Simulation summary

When NaSnP(11-20) surface (space group P6_3mc) (film 5.9 angstroms in thickness) is calculated with TPSS (remark: doubtful: it includes the strain energy of another functional's geometry), the surface energy γ is 0.5 J/m2.

We ran DFT-LDA on C15 YRh2 and found that its density of states within about 0.4 eV of the Fermi energy is 0.694 states/eV per atom.

We ran DFT (PBE) on Mo2P2O(0001) surface (space group R-3m) (film 12.4 angstroms in thickness) and found that its vacuum work function is 4.8 eV.

When aluminum-site germanium (GeAl) in B2 IrAl (space group Pm-3m) (doped with 3.12% germanium) is calculated with r2SCAN meta-GGA (remark: doubtful), the density of states within about 0.4 eV of the Fermi energy is 0.269 states/eV per atom.

We ran DFT (PBEsol) on BaSrMn2O6 (space group P-6m2) (remark: not the ground state) and found that its crystal density is 5.566 g/cc, its avg. NN distance rNN is 2.071 angstrom, its unit-cell parameter a is 5.540 angstrom, its c-axis length is 4.836 angstrom, its mean nearest-neighbour (NN) distance of barium for a coordination number of 12 is 2.876 angstrom and its mean nearest-neighbour (NN) distance of strontium for a coordination number of 12 is 2.875 angstrom.

When In3GaSe3S (space group Cm) is calculated with r2SCAN+D3(BJ), the theoretical direct band gap is 0.950 eV.

When Ga8Se7S (space group P3m1) is calculated with PET-OMat-S+D3(BJ) (machine-learned potential), the GH is 18.37 GPa, the E_Hill is 46.04 GPa, the stiffness matrix element C11 is 92.75 GPa, the stiffness matrix element C12 is 26.81 GPa, the stiffness matrix element C13 is 9.46 GPa and the stiffness matrix element C33 is 37.12 GPa.

When rhodium-site iridium (IrRh) in B2 YRh (space group Pm-3m) (doped with 25% iridium) is calculated with DFT (PBEsol), the unit-cell parameter a is 3.383 angstrom, the ⟨dNN⟩ (dopant site, 8-fold coordination) is 2.929 angstrom and the relative change in mean atomic volume is 0.011 %.

When beta-silicon nitride is calculated with DFT (PBE), the atomic volume is 11 A^3/atom. Experiment gives it a volume of 10.39 Å³/atom (200 K, diffraction).

We ran DFT (PBE) on Y2Re2AlSb(010) surface (space group Amm2) (film 6.3 angstroms in thickness) (remark: doubtful: it includes the strain energy of another functional's geometry) and found that its surface energy γ is 1.7 J/m2.

When Sc2Pb(10-10) surface (space group P6_3/mmc) (film 8.9 angstroms in thickness) is calculated with DFT (PBE), the avg. NN distance rNN is 3.009 angstrom, the extent of the slab's atomic coordinates along the surface normal is 7.462 angstrom and the minimum atomic pair distance r_min is 2.967 angstrom.

When In2NAs (space group P3m1) is calculated with PET-OMAD-S (machine-learned potential), the atomic volume is 21 A^3/atom.